Calculated properties

Task: estimate the GW (G₀W₀@HSE06) result for rhombohedral AlLaO$_{3}$ (space group R-3c, rhombohedral) (start: HSE06).
Answer: theoretical band gap 6.31 eV
In experiments on it, the band gap is 5.6 eV (single crystal, optical measurement).

Q: What does HSE06 hybrid DFT give for Sr(N3)2 (space group Fddd)?
A: The theoretical band gap is 4.96 eV.

Q: What does r2SCAN meta-GGA give for rhombohedral Ga$_{4}$La$_{3}$ (space group R-3, rhombohedral)?
A: The theoretical band gap is 0.00 eV.

Task: estimate the HSE06 hybrid DFT result for trigonal Bi$_{2}$SbTe$_{3}$ (space group P-3m1, trigonal).
Answer: theoretical band gap 0.00 eV

Q: What does r2SCAN meta-GGA give for monoclinic ZnAg$_{2}$SiTeS$_{3}$ (space group Cm, monoclinic)?
A: The theoretical band gap is 1.03 eV.

Q: What does DD-RSH-CAM give for tetragonal AlMg$_{30}$NaO$_{32}$ (space group P4/mmm, tetragonal)?
A: The theoretical band gap is 8.54 eV.

Task: estimate the r2SCAN meta-GGA result for monoclinic Sc$_{16}$ZnCa$_{7}$Se$_{32}$ (space group C2/m, monoclinic).
Answer: theoretical band gap 1.07 eV

Task: estimate the HSE06 hybrid DFT result for chalcopyrite NaPN$_{2}$.
Answer: theoretical band gap 6.16 eV

Q: What does HSE06 hybrid DFT give for spinel ZnGa2O4 (space group Fd-3m) (no spin)?
A: The theoretical band gap is 4.39 eV.

Q: What does r²SCAN+rVV10 give for tetragonal VPb$_{31}$Se$_{32}$ (space group I4/mmm, tetragonal)?
A: The theoretical band gap is 0.27 eV.

Task: estimate the HSE06 hybrid DFT result for monoclinic Mo$_{2}$ZrO$_{8}$ (space group C2/m, monoclinic).
Answer: theoretical band gap 4.61 eV

Task: estimate the HSE06 hybrid DFT result for tolovkite (IrSbS) (space group P2$_{1}$3, cubic).
Answer: theoretical band gap 2.21 eV